DFT-PBEsol run on Be₃Hg₂S₄Se in R3m, no. 160 finished: theoretical electronic band gap = 0.00 eV
DFT-PBE run on Al5P2As3 in R3m, -0.5% biaxial strain in the (0001) plane finished: ε⊥ (normal to the (0001) plane) = 0.257 %
PET-MAD-S 1.6+D3(BJ) (machine-learned potential) run on H (hydrogen) in Cmce, no. 64 finished: volume = 12.3 Å3/atom
rev-vdW-DF2 run on Al₂As₂Na in R-3m, no. 166 finished: frequency of the lowest Γ-point optical mode (negative values denote imaginary frequencies) = -38.01 cm^-1
MACE-MPA-0 (machine-learned potential) run on ordered LiCl₀.₇₅Br₀.₂₅ in C2/m, no. 12, +1.5% biaxial strain in the (001) plane finished: strain energy = 1.496 meV per atom, average of the two in-plane principal stresses (tension taken as positive) = 0.839 GPa
SCAN run on ordered In₀.₂Al₀.₈P in R3m, no. 160, -3% uniaxial strain along [0001], other dimensions held finished: harmonic mean of the directional hole effective masses = 0.401 mₑ, strain energy = 10.68 meV per atom, σ_uniaxial (tensile > 0) = -5.292 GPa
SevenNet-l3i5 (machine-learned potential) run on ordered Hf₀.₂₅Ti₀.₇₅O₂ in C222, no. 21, +2.25% uniaxial strain along [100], other dimensions held finished: strain energy = 5.131 meV per atom, σ_uniaxial (tensile > 0) = 5.829 GPa
DFT-PBEsol run on Sc2GaAlN4 in Imm2 finished: maximum distance from Sc to its first-shell neighbors = 2.282 Å
DFT (LDA) run on ordered CdS₀.₅Se₀.₅ in P3m1, no. 156 finished: volume = 25.7 Å3/atom
DFT-PBE run on PbZnTe2, sheet, +0.5% biaxial strain in its plane (remark: without LO-TO splitting) finished: maximum zone-center phonon frequency (no LO-TO splitting) = 193 cm^-1
DFT-r2SCAN run on Ge2SiN4 in I-42d, -2.25% biaxial strain in the (100) plane finished: volume = 10.5 Å3/atom
rev-vdW-DF2 run on MoS₄Sn in P-6m2, no. 187, +2.4% biaxial strain in the (0001) plane finished: average of the two in-plane principal stresses (tension taken as positive) = 4.941 GPa
DFT-PBEsol run on B₃O₆Sc in C2, no. 5 (remark: doubtful) finished: me* = 2.67 mₑ
DFT-PBE run on AlIn₂P₃ in P3m1, no. 156, -1.6% uniaxial strain along [0001] finished: me* = 0.10 mₑ
PET-OMAD-S (machine-learned potential) run on R8 Si in R-3 (remark: without LO-TO splitting) finished: maximum zone-center phonon frequency (no LO-TO splitting) = 487 cm^-1 [experimental value: Si (diamond cubic, Fd-3m): highest zone-centre phonon 520 cm⁻¹ (single crystal, micro-Raman)]
DFT-r2SCAN run on As₄Ge₃ in I-43d, no. 220, +1.6% biaxial strain in the (001) plane, other dimensions held finished: strain energy = 3.939 meV per atom, average of the two in-plane principal stresses (tension taken as positive) = 1.687 GPa